Computed values

loellingite iron diarsenide by DFT (r2SCAN) → calculated electronic band gap 0.51 eV; vs experiment: band gap 0.2 eV (marcasite, single crystal, electrical resistivity)
C14 Laves phase ScTc2 (space group P63/mmc), (0001) surface by DFT (r2SCAN) → surface energy γ 2.34 J m⁻²
LiBaBO3 (space group P21/c) by DFT (r2SCAN) → B_0 72 GPa
Co₂LaH₆(111) slab (space group Cmmm, No. 65) by DFT (r2SCAN) → IP 4.01 eV
NbLiRb₂S₄ (space group P1̄, No. 2) by r2SCAN+rVV10 → modulus of rigidity 10 GPa, E-modulus 27 GPa
potassium perrhenate (space group P2₁/c, No. 14) by r2SCAN+rVV10 → density 4.64 g/cm^3, decomposition energy ΔE_d (compound minus competing phases) 39 meV per atom, cohesion energy 5.41 eV per atom; vs experiment: KReO4 (tetragonal, I41/a): density 4.68 g/cm³
AlSiCN(101̄0) slab (space group P3m1, No. 156) by DFT (r2SCAN) (remark: may be polar) → surface energy γ 2.79 J m⁻²
hexagonal yttrium oxide (space group P3̄m1, No. 164) by hybrid DFT (HSE06) → calculated electronic band gap 5.75 eV; vs experiment: Y2O3 (Ia-3): band gap 5.6 eV (approximate value)
MgCd2ZnTe4 (space group I-4) by r2SCAN+rVV10 → calculated E_g (direct) 1.75 eV
Zr4TaAl3 (space group I4/mcm), (001) surface by DFT (r2SCAN) → surface energy γ 2.00 J m⁻²
V₂NaO₄ (space group C2/c, No. 15) by r2SCAN+DMFT on the frontier bands at 600 K → z component of the instantaneous local moment in frontier-band DMFT 1.49 μ_B
Fe₄Li₅Si₆O₂₀ (space group P1, No. 1) by r2SCAN+U → V/N 11.9 Å^3/atom